Calculated properties

Within LDA, the (100) surface plane of vanadium(IV) oxide(R) (4.5 Å film) is found to have a surface formation energy of 1.2 J/m^2.
barium monosilicide (BaSi) [Cmcm, No. 63] was studied in PBE (remark: doubtful: it includes the strain energy of another functional's geometry), where its enthalpy of formation equals -0.4 eV per atom. As measured, it has a formation enthalpy of -100 kJ/mol (give or take 0.03, by Knudsen effusion).